monoclinic In₂Ag₂Te₃S (space group C2) was studied in hybrid DFT (HSE06), where its calculated E_g^dir equals 1.06 eV. rhombohedral Ga₂HgSe₂ (space group R-3m) was studied in hybrid DFT (HSE06), where its calculated E_g^dir equals 1.73 eV and its calculated E_g (with SOC) equals 1.69 eV. double perovskite WNiCa₂O₆ was studied in hybrid DFT (HSE06), where its calculated E_g^dir equals 4.31 eV. Tb(SeO3)I (space group Pnma) was studied in hybrid DFT (HSE06) (remark: 4f levels left out), where its calculated E_g^dir equals 4.53 eV. Within hybrid DFT (HSE06), monoclinic GaCsS₃ (space group P2₁/c) is found to have a calculated E_g^dir of 3.72 eV. In experiments on it, the band gap is 2.78 eV (powder, optical absorption edge). Within hybrid DFT (HSE06), zircon-type yttrium arsenate (space group I4₁/amd) is found to have a calculated E_g^dir of 6.19 eV, a calculated E_g (with SOC) of 6.19 eV, a density ρ of 4.82 g/cm^3 and a formation energy ΔE_cp relative to the most competing phases of -177 meV atom⁻¹. Experiment gives YAsO4 (I41/amd) a density of 4.87 g/cm³ (chernovite). Within r²SCAN+rVV10, monoclinic ordered Hf₀.₅Ti₀.₅O₂ (space group P2/c) is found to have a calculated E_g^dir of 3.75 eV. Within hybrid DFT (HSE06), orthorhombic calcium azide (space group Fddd) is found to have a calculated E_g^dir of 4.80 eV. Within hybrid DFT (HSE06), tetragonal In₂ZnGeN₄ (space group I-42m) is found to have a calculated E_g^dir of 1.57 eV. Within HSE06+D3, triclinic ordered Sb₂Se₂.₆₂₅S₀.₃₇₅ (space group P-1) is found to have a calculated E_g^dir of 1.42 eV, a calculated E_g (with SOC) of 1.31 eV, a density ρ of 6.07 g/cm^3 and a formation energy ΔE_cp relative to the most competing phases of 1 meV atom⁻¹. orthorhombic NiPr₂BaO₅ (space group Immm) was studied in hybrid DFT (HSE06) (remark: 4f levels left out), where its calculated E_g^dir equals 3.60 eV. Within hybrid DFT (HSE06), tetragonal SnBa₃O₅ (space group P4/ncc) is found to have a calculated E_g^dir of 3.39 eV and a density ρ of 5.66 g/cm^3. tetragonal TaNaN₂ (space group I-42d) was studied in hybrid DFT (HSE06), where its calculated E_g^dir equals 3.87 eV and its calculated E_g (with SOC) equals 3.74 eV. Within r²SCAN+rVV10, monoclinic Hf₂CsBr₉ (space group P2/c) is found to have a calculated E_g^dir of 3.49 eV. MgAl2GeN4 (space group Pmn21) was studied in hybrid DFT (HSE06), where its calculated E_g^dir equals 4.85 eV. Within hybrid DFT (HSE06), tetragonal Ti₂Pb₃O₇ (space group I4/mmm) is found to have a calculated E_g^dir of 3.07 eV.